Calculated properties

Crystal	Space group	System	Method	Remark	Result	expt.
Y2ScRh3	Cmmm, #65	(010) face, 14.1-Å-thick slab	HSE06	-	work function φ 3.37 eV	-
W2MnB2	P4/mbm, #127	point defect Re_Mn, substitution level 1/6	LDA	not the ground state	density of electronic states g(E) within roughly 0.4 eV on either side of the Fermi level 0.575 states/eV per atom; spin polarisation in the vicinity of the Fermi level 12.76 %; total spin magnetic moment of the cell 9.075 Bohr magnetons; maximum local spin moment 1.680 Bohr magnetons	-
Zr2TiS3Se3	-	point defect Sn_Zr (next to 3 S and 3 Se) in a sheet, substitution level 1/6	PBEsol	doubtful	VBM depth below vacuum 5.93 eV	-
Sn5Ge7	P3, #143	point defect As_Ge (next to 4 Sn), substitution level 1/21	PBEsol	-	density of electronic states g(E) within roughly 0.4 eV on either side of the Fermi level 0.202 states/eV per atom	-
TaCo2Ni	I-4m2, #119	(100) face, 7.2-Å-thick slab	vdW-DF-cx	-	net magnetization 0.34 Bohr magnetons per atom	-
Co4Ni3Pt3	Cmmm, #65	-	r2SCAN	-	calculated energy band gap 0.00 eV	-
Sn3Si5Ge8	I-4	In substituting for Si (site 2 of 3), 1 in 10	r2SCAN+rVV10	-	calculated largest energy gap near the Fermi level 0.309 eV; calculated HOMO-LUMO energy gap ΔE_HL 0.000 eV	-
DyCuSi	P63/mmc	-	PBEsol	-	a 4.085 Å; lattice constant c 7.520 Å; volumetric mass density 7.766 g/cm3; mean NN distance 2.578 Å; closest atom–atom distance 2.359 Å	a = 4.146, c = 7.416 Å (diffraction)